r2SCAN run on CdO [R3m, rhombohedral] finished: length of lattice vector a = 3.618 angstrom, c = 25.87 angstrom, calculated density = 6.542 g/cm3, ⟨d_NN⟩ = 2.193 angstrom, shortest Cd–neighbor distance in the first coordination shell = 2.192 angstrom, maximum first-shell Cd–neighbour separation r_max = 2.214 angstrom [lab value: CdO (cubic, Fm-3m): density 8150 kg/m³ (298 K)]
SevenNet-0 (machine-learned potential) run on ScTa2Al4 [I4/mmm] finished: atomic volume = 18.1 Å³ per atom
PET-OMat-S (machine-learned potential) run on trirutile MgBi₂O₆, -1% isotropic strain within the (001) plane finished: strain energy = 1.550 meV per atom, average in-plane normal stress (+ tensile, − compressive) = -1.882 GPa
HSE06 run on CrCuTe₄ [P2/m, monoclinic], +1.5% isotropic strain within the (100) plane finished: magnetic moment = 0.51 μB per atom
revTPSS run on ordered Cd₀.₂₅Hg₀.₂₅Zn₀.₅S [Cm, monoclinic] finished: computed smallest valence-to-conduction band gap at the same k-point = 1.085 eV
LDA run on MgCdHg2Se4 [I-42m] finished: formation energy from the elements = -0.55 eV atom⁻¹
HSE06 run on MgTlF₃ [Pm-3m, cubic], at 8 GPa finished: computed smallest valence-to-conduction band gap at the same k-point = 5.270 eV
r2SCAN run on rutile SnO₂ [P4₂/mnm, tetragonal], -1.2% strain applied along the [100] axis finished: lowest zone-center optical phonon frequency (negative if imaginary) = 118.3 cm-1, orientation-averaged phonon thermal conductivity at 300 K = 44.14 W/(m K), lattice thermal conductivity perpendicular to the c axis at 300 K = 37.70 W/(m K), κ_L along the c axis at 300 K = 57.03 W/(m K), average lattice thermal conductivity of the isotopically pure crystal at 300 K = 46.62 W/(m K) [lab value: unstrained SnO2 (P42/mnm): thermal conductivity 30.3 W/(m K) (ceramic, 311 K, 98% SnO2, bulk density 6.62 g/cm3), thermal conductivity 98 W/(m K) (along c, 300 K); unstrained SnO2 (rutile, P42/mnm): thermal conductivity 55 W/(m K) (in the basal plane)]
PBEsol run on CsTlPb₂Cl₆ [R3, rhombohedral] finished: elastic stiffness constant C13 = 18.37 GPa, elastic stiffness constant C33 = 20.25 GPa, elastic stiffness constant C44 = 8.80 GPa, Poisson's ratio (Hill) = 0.379, longitudinal wave velocity of the polycrystalline aggregate = 2.477 km/s, transverse wave speed c_T in a polycrystalline solid = 1.092 km/s
r2SCAN run on BaSr₂AlO [P4/mmm, tetragonal] finished: density of states within about 0.2 eV of the Fermi energy = 0.822 states/eV per atom, free-carrier plasma energy averaged over all directions = 2.776 eV, ħω_p,ab = 2.928 eV, c-axis unscreened plasma energy = 2.447 eV, direction-averaged ρλ = 22.62 10⁻¹⁶ Ω m², in-plane ρ_0 × λ (⊥ c) = 20.16 10⁻¹⁶ Ω m²
HSEsol run on V2Sn [I4/mmm] finished: density of states within about 0.2 eV of the Fermi energy = 0.434 states/eV per atom, mean Fermi velocity ⟨v_F⟩ = 4.892 10⁵ m/s
r2SCAN run on BaSi₆N₈O [Imm2, orthorhombic], at 3 GPa finished: computed smallest valence-to-conduction band gap at the same k-point = 4.925 eV
HSE12 run on Nb₃CoAl₃Ga₂ [P-62m, hexagonal] (remark: doubtful: the cell isn't fully relaxed) finished: magnetic moment = 0.14 μB per atom
SevenNet-l3i5 (machine-learned potential) run on MnGa12 [Im-3] (remark: without LO-TO splitting) finished: ω_max(Γ) = 131 cm-1
r2SCAN run on Mg₂Zn₄TeSSe₄ [C2/m, monoclinic] finished: formation energy from the elements = -0.77 eV atom⁻¹
vdW-DF2 run on TiMoPt₂Al₄ [Pmmm, orthorhombic] finished: atomic volume = 16.3 Å³ per atom
r²SCAN+rVV10+SOC run on Ga₂AlB₂As₅ [R3m, rhombohedral] finished: formation energy from the elements = -0.15 eV atom⁻¹
PBEsol run on Zr2TaC2 [C2/c] finished: resistivity ρ at 300 K = 23.4 μΩ·cm
r2SCAN run on Ba₂WO₅ [Pnma, orthorhombic], +2% strain applied along the [001] axis finished: length of lattice vector a = 7.378 angstrom, cell length b = 5.706 angstrom, c = 11.77 angstrom, calculated density = 7.221 g/cm3, ⟨d_NN⟩ = 2.098 angstrom, shortest O–neighbor distance in the first coordination shell = 1.836 angstrom [lab value: Ba2WO5 (Pnma): a = 7.383, b = 5.714, c = 11.47 Å (single crystal, single-crystal X-ray diffraction, on the paper's own axes)]
CAM-B3LYP run on Li₂MgThTe₄ [P2/m, monoclinic] finished: Debye temperature Θ_D from the average sound velocity = 182.6 K
MACE-MPA-0 (machine-learned potential) run on ordered TaW₀.₅Mo₀.₅P₂ [Pmm2, orthorhombic] finished: formation energy from the elements = -0.68 eV atom⁻¹
PET-OMat-S+D3(BJ) (machine-learned potential) run on SnSi₅C₆ [P3m1, trigonal] finished: G_VRH = 159.1 GPa, Young's modulus (Voigt–Reuss–Hill average) = 375.0 GPa, elastic stiffness constant C11 = 415.6 GPa, elastic stiffness constant C12 = 96.55 GPa, elastic stiffness constant C13 = 57.15 GPa, elastic stiffness constant C33 = 499.9 GPa
HSE06+D3(BJ) run on WSTe [P-3m1, trigonal], +1.6% isotropic strain within the (0001) plane finished: computed VBM–CBM gap = 0.74 eV
BEEF-vdW run on ordered In₀.₇₅Ga₀.₂₅ [I4/mmm, tetragonal] finished: density of states within about 0.2 eV of the Fermi energy = 0.513 states/eV per atom
LDA run on ScAlO₃ [R3c, rhombohedral] finished: computed VBM–CBM gap = 4.62 eV
WC run on TaPtGa [F-43m, cubic] finished: effective mass of electrons = 0.19 m₀
r2SCAN run on In₂GaN₂As [P3m1, trigonal] finished: density of states within about 0.2 eV of the Fermi energy = 0.082 states/eV per atom
DD-PBE0 run on CaMg₂Sb₂ [P-3m1, trigonal] finished: computed VBM–CBM gap = 1.23 eV
r2SCAN run on CsRbLi₄Br₆ [C2/m, monoclinic], using the CsRbLi₄Cl₆ cell parameters finished: ⟨d_NN⟩ = 2.586 angstrom, mean first-shell distance ⟨R⟩ for the Br site = 2.524 angstrom
HISS run on rhombohedral Ba₂BiSbO₆, at 2 GPa finished: computed smallest valence-to-conduction band gap at the same k-point = 4.616 eV
r²SCAN+SOC run on Cu3Au-type VPt₃, +3% [001] uniaxial strain, lateral dimensions fixed finished: magnetic moment = 0.34 μB per atom [lab value: unstrained VPt3 (Pm-3m): saturation moment per atom 0.025 μB (4.2 K, high-field magnetization to 150 kOe)]
r2SCAN run on A15 Mo₃Si, using the Ti₃Si cell parameters finished: density of states within about 0.2 eV of the Fermi energy = 0.504 states/eV per atom